Within r2SCAN, InGaS<sub>2</sub> (P2<sub>1</sub>/m, no. 11) is found to have a unit-cell parameter a of 6.810 Å, a cell length b of 3.703 Å, a c lattice constant of 9.554 Å, a calculated density of 3.653 g/cm³, a mean distance to the closest neighbouring atom of 2.369 Å and a β (conventional cell) of 110.2 °.

Within r2SCAN, Al<sub>3</sub>Zr (P4/mmm, no. 123) is found to have a formation energy from the elements of -0.15 eV/atom. As measured, Al3Zr (D023 tetragonal (tI16), I4/mmm) has a formation enthalpy of -206.4 kJ/mol (298 K, solution calorimetry in liquid Al).

Within HSE06, Pd4AuIn (C2/m) (at 9 GPa) is found to have a density of states within about 0.2 eV of the Fermi energy of 0.282 states/eV per atom.

Au<sub>4</sub>Cu (I4/mmm, no. 139) was studied in r2SCAN, where its lowest zone-center optical phonon frequency (negative if imaginary) equals 42.46 1/cm.

Sr<sub>2</sub>Ca<sub>4</sub>Te<sub>3</sub>Se<sub>3</sub> (C2/m, no. 12) was studied in MACE-MPA-0 (machine-learned potential), where its G<sub>VRH</sub> equals 25.98 GPa, its Young's modulus E in the Hill approximation equals 63.55 GPa, its maximum zone-centre vibrational frequency of the computational cell equals 199.9 1/cm, its ΔE<sub>mix</sub> vs. Immm SrCa<sub>2</sub>Te<sub>3</sub> and Immm SrCa<sub>2</sub>Se<sub>3</sub> equals 20.60 meV/atom, its Voigt-Reuss-Hill Poisson ratio ν<sub>VRH</sub> equals 0.223 and its longitudinal acoustic velocity (polycrystalline average) equals 4.154 km s⁻¹.

Within PBEsol, CaMn2Bi2 (P21/m) (remark: not the ground state) is found to have a lowest zone-center optical phonon frequency (negative if imaginary) of 43.17 1/cm.

Within HSE06, ZnCN2 (I-42d) (-1% uniaxial strain along [110]) is found to have a computed band gap E<sub>g</sub> of 4.86 eV. In the lab, unstrained ZnCN2 (I-42d) shows a band gap of 4.32 eV (indirect gap).

Cd<sub>4</sub>S<sub>2</sub>SeTe (I-4, no. 82) was studied in PET-MAD-S 1.6 (machine-learned potential), where its bulk modulus B<sub>0</sub> equals 50 GPa.

Within M11, GaSb2O4Br (P4/mmm) (on the lattice of InSb2O4Br) is found to have a computed band gap E<sub>g</sub> of 6.64 eV.

Within r2SCAN, Al<sub>2</sub>NP (Pmc2<sub>1</sub>, no. 26) (-1.5% uniaxial strain parallel to [010]) is found to have a computed band gap E<sub>g</sub> of 1.09 eV.

Ru<sub>5</sub>CoAl<sub>6</sub> (P4/mmm, no. 123) was studied in PET-OMat-S (machine-learned potential), where its mean atomic volume equals 13.3 Å^3/atom.

Within PET-OMat-S (machine-learned potential), Hf<sub>5</sub>Cr (P4/mmm, no. 123) is found to have a C<sub>44</sub> of 38.75 GPa, a Voigt-Reuss-Hill Poisson ratio ν<sub>VRH</sub> of 0.341, a longitudinal acoustic velocity (polycrystalline average) of 3.332 km s⁻¹, a polycrystalline transverse sound velocity of 1.637 km s⁻¹ and a Debye temperature from elastic constants of 199.8 K.

Within PBEsol+DMFT, Hf<sub>4</sub>RhAu (P4/mmm, no. 123) is found to have a largest long-lived d-shell local moment in the paramagnetic state of 0.073 μB, a largest instantaneous d-shell moment m<sub>inst</sub> of 1.221 μB and a quasiparticle mass renormalization of 1.034.

Within PBEsol, Nb7Ir (I4/mmm) (on the lattice of V7Ir) is found to have a lowest zone-center optical phonon frequency (negative if imaginary) of 176.8 1/cm.

Within HSE06, RbNbSe3 (Cmc21) (+1% biaxial strain in the (001) plane) is found to have a mean atomic volume of 30.7 Å^3/atom.

SrGaTlS<sub>4</sub> (P4/nbm, no. 125) was studied in r²SCAN+D3(BJ)-ATM+SOC, where its computed band gap E<sub>g</sub> equals 1.94 eV.

Cu<sub>8</sub>Se<sub>3</sub>O (F-43m, no. 216) was studied in r2SCAN, where its formation energy from the elements equals 0.02 eV/atom.

WPt4Pd (Pmmm) was studied in PBEsol, where its mean atomic volume equals 14.9 Å^3/atom.

Within PBEsol, LaBiTiAlO6 (R3) (remark: without LO-TO splitting) is found to have a maximum zone-center phonon frequency (no LO-TO splitting) of 699 1/cm.

InRhPdZn (F-43m, no. 216) (in the unit cell of CdRhPdZn) was studied in PBEsol, where its computed band gap E<sub>g</sub> equals 0.00 eV.

Sn<sub>2</sub>Pb<sub>2</sub>S<sub>2</sub>TeSe (Pm, no. 6) was studied in rev-vdW-DF2, where its formation energy from the elements equals -0.48 eV/atom.

VSe (P63/mmc) (-1% uniaxial strain along [0001]) was studied in r2SCAN (remark: not the ground state; without LO-TO splitting), where its maximum zone-center phonon frequency (no LO-TO splitting) equals 258 1/cm.

Within r2SCAN, CdAg2Ce (Fm-3m, no. 225) (remark: doubtful; without LO-TO splitting) is found to have a maximum zone-center phonon frequency (no LO-TO splitting) of 135 1/cm.

Ca3AuAl3Ge2 (P-62m) was studied in HSE06, where its computed band gap E<sub>g</sub> equals 0.00 eV.